| Compound | Space group | Case | Method | Remark | Result | measured |
|---|---|---|---|---|---|---|
| HfZrVSe6 | R3, No. 146 | - | optB88-vdW | - | net spin moment 0.12 μB/atom | - |
| C4H16Cl4FeN2 | P2_1/c, No. 14 | pressurized to 1.5 GPa | r²SCAN+rVV10 | - | average volume per atom 10.0 Å^3/atom | C4H16Cl4FeN2 (P21/c) at ambient pressure: volume 11.92 Å³/atom (173 K, diffraction) |
| Ruddlesden-Popper Sr2SnO4 | I4/mmm | - | MVS | - | calculated E_gap 4.06 eV | Sr2SnO4 (Cmce): optical gap 4.6 eV (roughly, at an unstated temperature, by optical absorption) |
| Co5PdNi2 | R3m, No. 160 | - | EAM (force field) | - | average volume per atom 11.7 Å^3/atom | - |
| VGaF3 | Pm-3m | -1% biaxial strain in the (001) plane | PBEsol | - | average volume per atom 13.3 Å^3/atom | - |
| ilmenite NiTiO3 | - | pressurized to 12 GPa | LDA | - | calculated E_gap 0.45 eV | - |
| Zr2Te | Cmcm, No. 63 | - | r2SCAN | - | average volume per atom 22.4 Å^3/atom | - |
| RhSn | Pm-3m, No. 221 | - | r2SCAN | - | DOS near EF (about ±0.2 eV) 0.772 states/eV per atom; avg. Fermi velocity vF 4.739 10⁵ m/s; relative total energy (P213 phase taken as zero) 162.6 meV/atom | - |
| NbFe2Co8 | C2/m, No. 12 | - | PBEsol | - | shortest Fe–neighbor distance in the first coordination shell 2.423 Å; d_max from Fe to its first coordination shell 2.542 Å | - |
| Fe3Co3Ni | I4mm, No. 107 | biaxially strained by +2.4% in the (110) plane | PBEsol | - | DOS near EF (about ±0.2 eV) 0.950 states/eV per atom; spin polarization ratio near the Fermi energy -48.30 %; maximum site-projected spin moment 2.498 Bohr magnetons; E(ε) − E(0) 5.144 meV/atom; average in-plane stress (tensile positive) 2.859 GPa | - |
| MnCo | R-3m | - | GW (G0W0 from PBEsol) | not the ground state; doubtful | DOS near EF (about ±0.2 eV) 1.714 states/eV per atom; avg. Fermi velocity vF 2.934 10⁵ m/s | - |
| CsSrBi | P4/nmm, No. 129 | pressurized to 3 GPa | SevenNet-l3i5 (machine-learned potential) | - | incompressibility 21 GPa | - |
| Sc5Ga3N8 | P2/m, No. 10 | - | PBEsol | - | hole effective mass mh* harmonically averaged over directions 0.504 m_0 | - |
| HfTi3Si2C6 | P3m1, No. 156 | uniaxial [11-20] strain of +2.4% | B3PW91 | - | calculated minimum vertical band gap 1.890 eV | - |
| Pd8Sn2Bi | C2/m, No. 12 | +1.6% strain along [100], no Poisson relaxation | HSE06 | - | calculated E_gap 0.00 eV | - |
| HfTiZn4Al6 | I-42m, No. 121 | - | PET-MAD-S 1.6 (machine-learned potential) | without LO-TO splitting | highest phonon wavenumber at q = 0 (without LO–TO splitting) 367 1/cm | - |
| C4H11NO2S | Pmn2_1, No. 31 | shear strain of +3.38% between the [100] and [001] directions | HSE06+D3 | - | mean nearest-neighbour (NN) spacing 1.155 Å; shortest H–neighbor distance in the first coordination shell 1.017 Å; d_max from H to its first coordination shell 1.091 Å | - |
| LaTi2B2 | I4/mmm, No. 139 | - | RPA@r²SCAN | - | formation energy -0.14 eV/atom | - |
| U2Ni2In | P4/mbm, No. 127 | biaxially strained by +0.8% in the (001) plane | PBEsol | - | DOS near EF (about ±0.2 eV) 2.377 states/eV per atom; spin polarization ratio near the Fermi energy 70.27 %; maximum site-projected spin moment 1.019 Bohr magnetons | - |
| Na5H4F | R-3m | +0.5% biaxial strain in the (0001) plane | vdW-DF | - | average volume per atom 14.3 Å^3/atom | - |
| Ni3Pb | Pm-3m | on the lattice of Pd3Pb | PBEsol | doubtful | spectral reflectance at 589 nm 48.64 %; refractive index at 589 nm 2.604; imaginary refractive index (589 nm) 2.700; refractive index at 193 nm 0.925; imaginary refractive index (193 nm) 1.914 | - |
| Sn2PtSe5S | Cm, No. 8 | - | rev-vdW-DF2 | - | formation energy -0.38 eV/atom | - |
| Ni2Si | Fm-3m, No. 225 | in the unit cell of Pd2Si | PBEsol | - | mean nearest-neighbour (NN) spacing 2.450 Å; ⟨d⟩ from the Ni site to its 4 NNs 2.450 Å | - |
| Fe4CoNi15 | P4/mmm, No. 123 | pressurized to 6 GPa | PBEsol | - | net spin moment 1.12 μB/atom | - |
| CuReO4 | I4_1cd, No. 110 | - | r2SCAN | - | formation energy -1.43 eV/atom | - |
| Mo4CuGeC2 | P-6m2, No. 187 | - | MACE-MPA-0 (machine-learned potential) | - | elastic stiffness c44 80.13 GPa; ν (Hill average) 0.313; vL (polycrystal) 5.380 km/s; transverse elastic wave velocity in the polycrystal 2.806 km/s; elastic-constant Debye temperature TD 398.1 K | - |
| Al2Si2O7 | Fd-3m, No. 227 | - | PET-OMat-S (machine-learned potential) | - | Hill-averaged shear modulus GH 86.30 GPa; Hill Young's modulus EH 232.5 GPa; elastic stiffness c11 568.1 GPa; elastic stiffness c12 96.32 GPa; elastic stiffness c44 37.11 GPa; ν (Hill average) 0.347 | - |
| Mn2C | Pnnm, No. 58 | 90° spin-spiral state | r2SCAN | doubtful | average volume per atom 10.7 Å^3/atom | - |
| HfMo2S8 | C2/m, No. 12 | - | r²SCAN-L | - | DOS near EF (about ±0.4 eV) 0.210 states/eV per atom | - |
| HfZrTi2N4 | R3m, No. 160 | pressurized to 9 GPa | r2SCAN | - | cell parameter a 3.085 Å; lattice parameter c 30.17 Å; calculated density 8.440 g cm⁻³; mean nearest-neighbour (NN) spacing 2.162 Å; shortest Ti–neighbor distance in the first coordination shell 2.126 Å; d_max from Ti to its first coordination shell 2.162 Å | - |
| CsLuTe2 | P6_3/mmc, No. 194 | - | PBEsol | without LO-TO splitting | highest phonon wavenumber at q = 0 (without LO–TO splitting) 154 1/cm | - |
| NaAs3O4I2 | Amm2, No. 38 | - | r2SCAN | - | hole effective mass mh* harmonically averaged over directions 0.576 m_0 | - |